First-principles data

BaTaS3 in P6_3/mmc, no. 194
functional: PBEsol + SOC
plasma energy: 2.5 eV
root mean square Fermi speed: 0.45 ×10⁶ m/s
states of both spins at Fermi level: 0.26 per eV per atom
electron phonon coupling lambda: 0.49
transport electron phonon coupling: 0.59
phonon energy below which half of the transport coupling lies: 17 meV

Ti2GeSi3 in Pmmn
functional: DFT (r2SCAN)
plasma energy: 3.0 eV
root mean square Fermi speed: 0.47 ×10⁶ m/s
states of both spins at Fermi level: 0.22 per eV per atom
electron phonon coupling lambda: 0.17
transport electron phonon coupling: 0.17
phonon energy below which half of the transport coupling lies: 35 meV

LaMgPdGe2 in I-4m2, no. 119
functional: DFT (r2SCAN)
plasma energy: 3.9 eV
root mean square Fermi speed: 0.66 ×10⁶ m/s
states of both spins at Fermi level: 0.27 per eV per atom
electron phonon coupling lambda: 0.27
transport electron phonon coupling: 0.27
phonon energy below which half of the transport coupling lies: 13 meV

Sc2SiTe in R-3m, no. 166
functional: PBEsol + SOC
plasma energy: 2.9 eV
root mean square Fermi speed: 0.58 ×10⁶ m/s
coupling weighted logarithmic mean phonon energy: 21 meV
coupling weighted root mean square phonon energy: 28 meV
lambda times mean square phonon energy: 100 meV²
phonon energy below which half of lambda lies: 26 meV

ScZnSn in P63/mmc
functional: DFT (r2SCAN)
plasma energy: 2.3 eV
root mean square Fermi speed: 0.50 ×10⁶ m/s
coupling weighted logarithmic mean phonon energy: 16 meV
coupling weighted root mean square phonon energy: 19 meV
lambda times mean square phonon energy: 43 meV²
phonon energy below which half of lambda lies: 19 meV

η-MgZn2 in P63/mmc
functional: DFT (r2SCAN)
plasma energy: 5.3 eV
root mean square Fermi speed: 0.86 ×10⁶ m/s
states of both spins at Fermi level: 0.23 per eV per atom
electron phonon coupling lambda: 0.31
transport electron phonon coupling: 0.30
phonon energy below which half of the transport coupling lies: 16 meV

BaAg in Pnma, no. 62
functional: DFT (r2SCAN)
plasma energy: 2.6 eV
root mean square Fermi speed: 0.37 ×10⁶ m/s
states of both spins at Fermi level: 0.67 per eV per atom
electron phonon coupling lambda: 0.30
transport electron phonon coupling: 0.29
phonon energy below which half of the transport coupling lies: 7.0 meV

HoCo2Si2 in I4/mmm, no. 139
functional: DFT (r2SCAN)
plasma energy (a): 3.5 eV
plasma energy (c): 5.1 eV

Ti2MnRh2CuGa2 in P-4m2, no. 115
functional: DFT (r2SCAN)
plasma energy: 3.2 eV
root mean square Fermi speed: 0.41 ×10⁶ m/s
states of both spins at Fermi level: 0.31 per eV per atom
electron phonon coupling lambda: 0.20
transport electron phonon coupling: 0.22
phonon energy below which half of the transport coupling lies: 17 meV

YbCdPb in P-62m
functional: DFT (r2SCAN)
plasma energy: 1.7 eV
root mean square Fermi speed: 0.29 ×10⁶ m/s
coupling weighted logarithmic mean phonon energy: 6.3 meV
coupling weighted root mean square phonon energy: 8.3 meV
lambda times mean square phonon energy: 17 meV²
phonon energy below which half of lambda lies: 6.9 meV

La2Au3GaAl4 in P-4m2, no. 115
functional: PBEsol + SOC
plasma energy: 4.4 eV
root mean square Fermi speed: 0.61 ×10⁶ m/s
states of both spins at Fermi level: 0.40 per eV per atom
electron phonon coupling lambda: 0.38
transport electron phonon coupling: 0.39
phonon energy below which half of the transport coupling lies: 11 meV

Ag
functional: DFT (r2SCAN)
plasma energy: 9.3 eV
root mean square Fermi speed: 1.49 ×10⁶ m/s
states of both spins at Fermi level: 0.26 per eV per atom
electron phonon coupling lambda: 0.14
transport electron phonon coupling: 0.13
phonon energy below which half of the transport coupling lies: 12 meV
lab value: plasma energy 9.01 eV (Drude fit by eye to infrared optical constants), electron–phonon coupling constant 0.1 (empirical, from tunnelling, Tc and specific heat)

ScTeS in Cmcm, no. 63
functional: DFT (r2SCAN)
plasma energy: 3.6 eV
root mean square Fermi speed: 0.71 ×10⁶ m/s
coupling weighted logarithmic mean phonon energy: 15 meV
coupling weighted root mean square phonon energy: 20 meV
lambda times mean square phonon energy: 130 meV²
phonon energy below which half of lambda lies: 15 meV

Fe3Co in P4/mmm, no. 123
functional: DFT-PBEsol
plasma energy (carriers by spin, majority): 4.8 eV
states at Fermi level (carriers by spin, majority): 0.33 per eV per atom
electron phonon coupling lambda (carriers by spin, majority): 0.13
transport electron phonon coupling (carriers by spin, majority): 0.14
plasma energy (carriers by spin, minority): 2.5 eV
states at Fermi level (carriers by spin, minority): 0.37 per eV per atom

antiperovskite La3PbC
functional: PBEsol + SOC
plasma energy: 2.8 eV
root mean square Fermi speed: 0.40 ×10⁶ m/s
states of both spins at Fermi level: 0.51 per eV per atom
electron phonon coupling lambda: 0.73
transport electron phonon coupling: 0.76
phonon energy below which half of the transport coupling lies: 10 meV

TiPt5Ga in P4/mmm
functional: PBEsol + SOC
plasma energy (a): 4.1 eV
plasma energy (c): 2.4 eV

YNi4B in P6/mmm, no. 191
functional: DFT (r2SCAN)
plasma energy (a): 2.8 eV
plasma energy (c): 4.8 eV

CeCdTl in P6_3/mmc, no. 194
functional: DFT-PBEsol
plasma energy (carriers by spin, each): 1.5 eV
states at Fermi level (carriers by spin, each): 1.66 per eV per atom
electron phonon coupling lambda (carriers by spin, each): 0.32
transport electron phonon coupling (carriers by spin, each): 0.68

HfTi2N in Cmmm, no. 65
functional: DFT (r2SCAN)
plasma energy: 3.6 eV
root mean square Fermi speed: 0.44 ×10⁶ m/s
states of both spins at Fermi level: 0.39 per eV per atom
electron phonon coupling lambda: 0.24
transport electron phonon coupling: 0.29
phonon energy below which half of the transport coupling lies: 25 meV

Cu2AlS3 in Imm2, no. 44
functional: DFT (r2SCAN)
plasma energy: 2.5 eV
root mean square Fermi speed: 0.28 ×10⁶ m/s
states of both spins at Fermi level: 0.58 per eV per atom
electron phonon coupling lambda: 0.25
transport electron phonon coupling: 0.24
phonon energy below which half of the transport coupling lies: 14 meV

PdAu2Zn2 in R-3m, no. 166
functional: PBEsol + SOC
plasma energy (a): 7.2 eV
plasma energy (c): 5.0 eV

BaCu2Sb2 in P4/nmm, no. 129
functional: DFT (r2SCAN)
plasma energy (a): 5.3 eV
plasma energy (c): 2.4 eV

ThNiSi in I4_1md, no. 109
functional: PBEsol + SOC
plasma energy: 2.9 eV
root mean square Fermi speed: 0.25 ×10⁶ m/s
coupling weighted logarithmic mean phonon energy: 13 meV
coupling weighted root mean square phonon energy: 18 meV
lambda times mean square phonon energy: 210 meV²
phonon energy below which half of lambda lies: 11 meV

HfAsS in Immm, no. 71
functional: DFT (r2SCAN)
plasma energy: 1.9 eV
root mean square Fermi speed: 0.41 ×10⁶ m/s
states of both spins at Fermi level: 0.16 per eV per atom
electron phonon coupling lambda: 0.31
transport electron phonon coupling: 0.34
phonon energy below which half of the transport coupling lies: 13 meV